DFT results

- Au₅Ge (P1̄, no. 2): r2SCAN volume 17.7 Å³ per atom
- AlIn₅SbAs₅ (P1, no. 1): HSE06 volume 29.0 Å³ per atom
- InGaAl2P2Sb2 (P2): MS2 volume 25.7 Å³ per atom
- AlPS4 (I-4), +0.5% biaxial strain in the (001) plane: rSCAN volume 22.7 Å³ per atom [measured: unstrained AlPS4 (P222): volume = 23.99 Å³/atom (diffraction)]
- Zr₂AlIn (I4/mmm, no. 139): r2SCAN volume 20.6 Å³ per atom
- W₃Ta₈Mo (Immm, no. 71), P = 16 GPa: PBEsol volume 15.9 Å³ per atom
- Sn₃Ge₂ (R3m, no. 160): optPBE-vdW volume 31.7 Å³ per atom
- hafnium germanate (HfGeO₄) (P4̄2₁m, no. 113): BLYP volume 11.6 Å³ per atom [measured: HfGeO4 (I41/a): volume = 10.34 Å³/atom (diffraction)]
- MnCoB (Ima2): r2SCAN volume 9.2 Å³ per atom
- TiZrS₃Se (Cm, no. 8): HSE06+D3(BJ) volume 20.3 Å³ per atom
- InGaYP₃ (P6₃mc, no. 186): r2SCAN volume 25.7 Å³ per atom
- WMo₂Cr (F4̄3m, no. 216), (001)-plane biaxial strain: -2.25%: LDA volume 13.7 Å³ per atom
- ZrIn2Ga (I4/mmm): r2SCAN volume 20.6 Å³ per atom
- TiPt₂Se₆ (P3̄m1, no. 164), P = 8 GPa: r2SCAN+D3(BJ) volume 18.9 Å³ per atom
- PbScO₂F (P2₁/m, no. 11): r2SCAN volume 15.5 Å³ per atom
- In₆AlAsSb₆ (Imm2, no. 44): PET-MAD-S 1.6 (machine-learned potential) volume 33.0 Å³ per atom
- Sn₃Si₆C (Imm2, no. 44), (001)-plane biaxial strain: +1%: PBEsol volume 21.8 Å³ per atom
- Sc2FeRuIn2 (Amm2), +2.4% uniaxial strain along [100]: LDA volume 16.9 Å³ per atom
- HgSn (Pm3̄m, no. 221): HSE06 volume 25.8 Å³ per atom
- YGaCO (R3̄m, no. 166), -4.5% axial strain in the [11̄00] direction: PBEsol volume 13.1 Å³ per atom
- Pb4SnSe5 (C2/m): PBEsol volume 28.0 Å³ per atom
- InY₄Ga₃ (P4/mmm, no. 123): r2SCAN volume 23.7 Å³ per atom
- TaNbRu₄Pt₂ (I4/mmm, no. 139): SevenNet-l3i5 (machine-learned potential) volume 15.3 Å³ per atom
- ScAlSi (Cmcm, no. 63): PBEsol volume 16.9 Å³ per atom